Compound; Symmetry; Method; V/N [A^3/atom]; expt.
barium calcium tungsten oxide (Ba₂CaWO₆); Fm3̄m; DFT-r2SCAN; 14.8; Ba2CaWO6 (I4/m): volume = 14.81 Å³/atom (diffraction)
Cu₂MgS₃SeSi; Cm; r2SCAN+rVV10; 19.1; -